At the LDA level, Cr3TaCN3 (P3m1) (-1.6% uniaxial strain along [0001]) shows a density of states N(E) averaged over approximately EF ± 0.2 eV of 0.425 states/eV per atom.
At the GGA-PBE level, AlH3 (R-3c) (at 1.5 GPa) shows a lattice parameter along the a axis of 4.378 angstrom, a lattice constant c of 11.76 angstrom, a crystal density of 1.531 g/cm³, a mean nearest-neighbor separation of 1.716 angstrom, a shortest Al–neighbor distance in the first coordination shell of 1.716 angstrom and a longest Al–neighbour distance in the first coordination sphere of 1.716 angstrom. In experiments on AlH3 (R-3c) at ambient pressure, a = 4.449, c = 11.804 Å (powder) and the density is 1.48 g/cm³.
At the PET-OMat-S (machine-learned potential) level, monoclinic WO3 (P21/c) (+0.8% biaxial strain in the (001) plane) (remark: doubtful) shows a total energy per atom referenced to zero strain of 2.801 meV atom⁻¹ and an average of the two in-plane principal stresses (tension taken as positive) of 3.450 GPa.
According to GGA-PBE, In2AlP3 (P3m1) (-1% biaxial strain in the (11-20) plane) (remark: doubtful) has a mean clamped-ion dielectric constant of 9.927 and a static refractive index n(0) averaged over directions of 3.151.
According to PET-OMat-S (machine-learned potential), WC (P63mc) has an enthalpy of formation of 0.5 eV/atom. When WC (hexagonal, P-6m2) is measured, the formation enthalpy is -9.1 kcal/mol.
At the GGA-PBEsol level, B3 AlP (-3% uniaxial strain along [110]) shows a cell volume per atom of 20 A^3/atom.
According to GGA-PBEsol, RuFe2Pt (P4/mmm) (-0.5% biaxial strain in the (001) plane) has a net magnetization of 0.0 μ_B/atom.
According to r2SCAN+D3(BJ), TiMoS4 (P-6m2) (+2.25% shear strain between [11-20] and [1-100]) (remark: doubtful) has a density of states N(E) averaged over approximately EF ± 0.2 eV of 0.142 states/eV per atom.
At the PET-OMat-S (machine-learned potential) level, Ca3Ag3PSb2 (P-6) (remark: without LO-TO splitting) shows a highest Γ-point phonon frequency of 218 cm⁻¹.
At the LDA level, GaAl (R-3m) (remark: doubtful: it includes the strain energy of another functional's geometry) shows a relative total energy (Cm phase taken as zero) of -1.07 meV atom⁻¹.
According to PBEsol0, spinel Ni2GeO4 has a net magnetization of 0.6 μ_B/atom.
According to GGA-PBEsol, a free-standing 2D crystal of SnSb2Te4 has a lattice parameter along the a axis of 4.293 angstrom, a mean nearest-neighbor separation of 3.039 angstrom and a thickness between the outermost atoms of 11.01 angstrom.
According to GGA-PBEsol, Al2PAs (R3m) (+2.25% biaxial strain in the (11-20) plane) has a frequency of the lowest Γ-point optical mode (negative values denote imaginary frequencies) of 89.22 cm⁻¹.
According to rVV10, CrSe2 (P-3m1) (+3% uniaxial strain along [11-20]) has a density of states N(E) averaged over approximately EF ± 0.2 eV of 0.612 states/eV per atom, a Fermi-surface average of vF of 3.656 10⁵ m/s, a spin polarisation of the electronic states near the Fermi level of 65.76 %, a maximum local spin moment of 2.440 μB, a total energy per atom referenced to zero strain of 4.604 meV atom⁻¹ and an axial stress under uniaxial loading (tensile positive) of 2.345 GPa.
At the GGA-PBEsol level, CuAsC2O6 (R-3) shows a cell volume per atom of 10 A^3/atom.
At the PBE+U level, Li2Mn3AsO8 (C2/m) shows a net magnetization of 0.3 μ_B/atom.